Simulation summary

* tetragonal Mo1 Ni1 in P4/mmm, no. 123: PET-OMat-S (machine-learned potential) (remark: without LO-TO splitting) highest zone-center phonon 232 cm⁻¹
* CsCu3S2 in P-3m1: DFT-r2SCAN theoretical band gap 1.8 eV
* α-VSO5 in P4/n, no spin: DFT-PBEsol energy relative to the ferromagnetic start 362.6 meV per V atom
* Ga4PAs3 in Fmm2: GFN1-xTB (tight binding) volume 24 Å³ per atom
* rhombohedral C1 Co1 O3 in R-3c, no. 167, +3% uniaxial strain along [0001], other dimensions held: DFT-PBE largest spin moment on one atom 2.503 μB, energy relative to the unstrained cell 3.656 meV/atom, uniaxial stress, positive in tension 4.015 GPa
* orthorhombic O5 Ta2 in Cmmm, no. 65: RPBE (remark: without LO-TO splitting) highest zone-center phonon 822 cm⁻¹
* TaWS2Se2 in P3m1, +2.4% uniaxial strain along [1-100], other dimensions held: PBE+D3(BJ) energy relative to the unstrained cell 6.357 meV/atom, uniaxial stress, positive in tension 4.471 GPa
* VO2(B): DFT-PBE density of states within about 0.4 eV of the Fermi level 0.413 states/eV per atom, spin polarisation near the Fermi level 92.35 %, largest spin moment on one atom 0.897 μB
* tetragonal Mn2 Nd1 Si2 in I4/mmm, no. 139: DFT-r2SCAN magnetic moment 1.5 μB per atom; vs experimental value: saturation moment per atom = 1.03 μB (ThCr2Si2 type, powder, 4.2 K, at 20 kOe, Faraday method)
* orthorhombic As1 Ga1 In2 P2 in Imm2, no. 44: PET-OMAD-S+D3(BJ) (machine-learned potential) lowest optical phonon at the zone centre (negative if imaginary) 63.16 cm⁻¹
* rhombohedral C4 Hf1 Ta2 W1 in R3m, no. 160: PET-MAD-S 1.6 (machine-learned potential) elastic constant C44 205.4 GPa, Poisson's ratio (Hill average) 0.261, longitudinal speed of sound in a polycrystal 5.671 km/s, transverse speed of sound in a polycrystal 3.226 km/s, elastic Debye temperature 477.4 K
* tetragonal ordered TlCl0.5Br0.5 in P4mm, no. 99: rSCAN (remark: doubtful: it includes the strain energy of another functional's geometry) formation energy -1.1 eV per atom
* CoCu in P3m1: DFT-PBE theoretical band gap 0.0 eV
* TaNbS8 in P422: PET-OMat-S (machine-learned potential) bulk modulus 63 GPa
* rhombohedral Fe1 O3 Ti1 in R3c, no. 161, -0.5% biaxial strain in the (0001) plane: DFT-PBE lattice constant a 5.089 Å, lattice constant c 13.89 Å, density 4.853 g/cm³, mean distance to the nearest neighbour 1.937 Å, shortest distance from Ti to its first shell of neighbours 1.909 Å, longest distance from Ti to its first shell of neighbours 2.121 Å; vs experimental value: unstrained Fe1 O3 Ti1 (LiNbO3-type, R3c): a = 5.124, c = 13.733 Å (natural grains in shocked meteorite, electron diffraction); unstrained Fe1 O3 Ti1 (wangdaodeite (LiNbO3 type), R3c): density = 4.9 g/cm³
* rhombohedral ordered W0.8Mo0.2 in R-3m, no. 166: SCAN density of states within about 0.2 eV of the Fermi level 0.442 states/eV per atom
* tetragonal O6 Sn1 Sr2 Ta1 in P4/mmm, no. 123, at 5 GPa: DFT-PBE (remark: doubtful: the k-mesh, or the interpolation on it, may be too coarse) change in volume -4.896 %
* tetragonal O5 Rb2 Sn2 in P4/mmm, no. 123, -1.2% uniaxial strain along [100]: SevenNet-0 (machine-learned potential) volume 17 Å³ per atom
* trigonal Bi1 Ca1 Mg2 P1 in P3m1, no. 156: PET-OMat-S+D3(BJ) (machine-learned potential) shear modulus (Hill average) 30.88 GPa, Young's modulus (Hill average) 76.50 GPa, elastic constant C11 90.11 GPa, elastic constant C12 35.63 GPa, elastic constant C13 27.84 GPa, elastic constant C33 78.47 GPa
* cubic Co1 Ni1 Si1 in F-43m, no. 216: DFT-PBE volume 13 Å³ per atom
* θ-Al2O3 in C2/m, -2% biaxial strain in the (001) plane: rigid-ion Morse (force field) volume 9 Å³ per atom; vs experimental value: unstrained Al2O3 (C2/m): volume = 9.37 Å³/atom (diffraction)
* rhombohedral ordered Si0.5Ge0.5 in R-3m, no. 166, +2% biaxial strain in the (0001) plane: DFT-PBE lowest optical phonon at the zone centre (negative if imaginary) 84.74 cm⁻¹
* cubic Cd1 Hg1 Sb1 in F-43m, no. 216, on the lattice of AgCdSb: PET-OMat-S (machine-learned potential) (remark: without LO-TO splitting) highest zone-center phonon 124 cm⁻¹
* ZrTi3O8 in P-4m2: DFT-PBEsol volume 12 Å³ per atom